Experimentally, Na3Sb (P63/mmc) has a = 5.36, c = 9.5 Å (α, hexagonal). hexagonal Na3Sb in P63/mmc was studied in optB88-vdW, where its a equals 5.323 angstrom and its unit cell dimension c equals 9.458 angstrom. In experiments on Os2Si3 (Pbcn), a = 11.094, b = 8.927, c = 5.551 Å (diffraction, on the paper's own axes). Os2Si3 (osmium sesquisilicide) in No. 60 was studied in r2SCAN meta-GGA, where its a equals 11.188 angstrom, its unit cell dimension b equals 8.963 angstrom and its unit cell dimension c equals 5.591 angstrom.